PBEsol predicts that calcite-type BO3Ti has an atomic volume of 9.3 A^3/atom. In the lab, it shows a volume of 9.42 Å³/atom (diffraction).

PBE predicts that rhombohedral Ge2NbTi [R-3m, #166] has an atomic volume of 17.8 A^3/atom.

PET-OMat-S (machine-learned potential) predicts that trigonal C4Ge2Si5Sn [P3m1, #156] has an atomic volume of 14.6 A^3/atom.

PBE gives TlSnF3 [Pm-3m] (at 1.5 GPa) an atomic volume of 20.3 A^3/atom.

PBE+D3(BJ) predicts that CsCl-type BrCs (at 2 gigapascals) has an atomic volume of 35.8 A^3/atom.

PBE predicts that NaYMn2O6 [P-6m2] has an atomic volume of 11.4 A^3/atom.

LDA gives HfTi2VO8 [P2] (-1% uniaxial strain along [010]) an atomic volume of 11.5 A^3/atom.

PBE predicts that cubic K3Sb (at 3 gigapascals) has an atomic volume of 33.4 A^3/atom. As measured, K3Sb (Fm-3m) at ambient pressure has a volume of 38.29 Å³/atom (diffraction).

PBE gives Sn3Ge3As8 [R-3m] (at 1 GPa) an atomic volume of 25.0 A^3/atom.

MACE-MPA-0+D3(BJ) (machine-learned potential) predicts that C2Sr-II [C2/c, #15] (ε_[001] = -2%, uniaxial) has an atomic volume of 18.7 A^3/atom. In the lab, unstrained C2Sr (C2/c) shows a volume of 19.25 Å³/atom (diffraction).

PBEsol predicts that aktashite (As4Cu6Hg3S12) has an atomic volume of 19.8 A^3/atom. When As4Cu6Hg3S12 (R3) is measured, the volume is 20.43 Å³/atom (diffraction).

GFN1-xTB (tight binding) gives rhombohedral ordered In0.4Ga0.6N [R3m, #160] (-3.6% (0001) biaxial strain) an atomic volume of 13.8 A^3/atom.

PBEsol predicts that hexagonal CoTe [P63/mmc, #194] (at 2 gigapascals) has an atomic volume of 16.4 A^3/atom.

PBE predicts that hexagonal Fe4MnTa [P-6m2, #187] has an atomic volume of 12.7 A^3/atom.

r2SCAN gives monoclinic CoGe2Ni3Si2 [Pm, #6] (ε_[001] = +1.5%, uniaxial) an atomic volume of 12.5 A^3/atom.

GFN1-xTB (tight binding) gives rhombohedral Co3PdSi4 [R3, #146] (at 16 gigapascals) an atomic volume of 11.4 A^3/atom.